rhombohedral ordered KSn₀.₅Ge₀.₅Br₃ (space group R3, No. 146) by r2SCAN+rVV10 -> volume per atom 35 Å3/atom
triclinic Ru₃Al₂Ge₃ (space group P1̄, No. 2) by r2SCAN meta-GGA -> mass per unit volume 8.02 g cm⁻³, cohesion energy 5.18 eV per atom, D(EF) 0.009 per eV per atom
cubic HoIn (space group Pm3̄m, No. 221) by r2SCAN meta-GGA -> volume per atom 26 Å3/atom [observed: volume 26.88 Å³/atom (diffraction)]
NaSn2(AsO4)3 (space group R-3), element: Sn by r2SCAN+rVV10, harmonic -> square root of the one-axis MSD of tin atoms at 298 K from vdW-corrected r²SCAN 0.076 Å
tetragonal LiBaCl₃ (space group I4/mcm, No. 140) by r2SCAN meta-GGA (remark: without LO-TO splitting) -> highest optical phonon frequency at Γ 316 cm⁻¹
CsAuS (space group Cmcm) by r2SCAN+rVV10 -> mass per unit volume 6.21 g cm⁻³, energy above the lowest-energy combination of other phases -37 meV per atom, cohesion energy 3.45 eV per atom
orthorhombic MoO₃ (space group Cmcm, No. 63) by r2SCAN+rVV10, harmonic -> min. optical phonon freq. at Γ (DFT-r2SCAN, neg. if imag.) 94 cm⁻¹, highest optical phonon frequency at the Gamma point calculated with r2SCAN without LO/TO splitting 968 cm⁻¹, r2SCAN minimum phonon frequency ω_min over cell-doubling modes (< 0 if imaginary) -81 cm⁻¹, r²SCAN minimum phonon frequency (negative if imaginary, otherwise set to 0) -81 cm⁻¹, maximum phonon wavenumber at the r2SCAN level 1050 cm⁻¹ [observed: MoO3 (orthorhombic alpha, Pnma): highest zone-centre phonon 996 cm⁻¹ (300 K, micro-Raman)]
monoclinic InCl₃ (space group C2/m, No. 12) by r2SCAN+rVV10 with independent particles and G0W0's gap, at 230 nm -> birefringence at 230 nm (if below the direct band gap) 0.029, sub-direct-gap refractive index n(230 nm) 1.98
triclinic CsTl₇(TeO₃)₄ (space group P1, No. 1) by DD-RSH-CAM with spin-orbit coupling -> computed energy gap 3.9 eV
monoclinic Li₃Cu₄CoO₈ (space group C2/m, No. 12) by r2SCAN, from the Fermi surface -> mean plasma frequency 2.25 eV
cubic NaCaSb (space group F4̄3m, No. 216) by r2SCAN+rVV10 -> mass per unit volume 3.12 g cm⁻³, cohesion energy 2.99 eV per atom
erniggliite (Tl₂SnAs₂S₆) by rev-vdW-DF2 -> ΔHf -0.3 eV per atom
dmitryivanovite (CaAl₂O₄) by HSE06 hybrid DFT -> magnetic moment per atom 0.0 μB/atom
orthorhombic NbWB₂ (space group Amm2, No. 38) by PBEsol, Reuss's bound at 300 K -> PBEsol Reuss bulk modulus KR at 300 K 308 GPa
orthorhombic ordered Ta₀.₅Nb₀.₅NI (space group Pmm2, No. 25) by r2SCAN+rVV10 -> ΔHf -0.9 eV per atom
trigonal PbTi₄Cl₄ (space group P3̄m1, No. 164) by optB86b-vdW -> magnetic moment per atom 0.0 μB/atom
cubic Ba₂HgTe (space group Fm3̄m, No. 225), wavelength: 800, thickness: 10 by PBEsol, for the best-conducting or the mean polarisation -> energy of the lowest-lying plasmon mode for the most conducting or the mean polarization 1.98 eV
hexagonal Rb₂Ga₁₂Se₁₃ (space group P6̄, No. 174) by HSE06 hybrid DFT -> computed energy gap 2.6 eV
Tl2SiF6 (space group Fm-3m) by r2SCAN meta-GGA -> mass per unit volume 6.08 g cm⁻³, energy above the lowest-energy combination of other phases -53 meV per atom, cohesion energy 4.44 eV per atom [observed: density 5.72 g/cm³]
NaAlSiS4 (space group I-4) by r2SCAN meta-GGA -> hydrostatic piezoelectric coefficient dh 0.0 pC/N, max. piezoelectric shear coefficient d_shear 79.6 pC/N, max. thickness-shear k² 18.1 %
Cd2ZnTe3 (space group Imm2) by r2SCAN meta-GGA -> r2SCAN electronic dielectric constant 7.64
trigonal LiIn(TeO₃)₂ (space group P3, No. 143) by HSE06 hybrid DFT -> computed energy gap 5.0 eV
monoclinic K₂PtO₃ (space group C2/m, No. 12) by r2SCAN meta-GGA -> mass per unit volume 6.31 g cm⁻³, energy above the lowest-energy combination of other phases 115 meV per atom, cohesion energy 3.77 eV per atom
defect chalcopyrite HgGa2Te4 (space group I-4) by r2SCAN meta-GGA -> ΔHf -0.4 eV per atom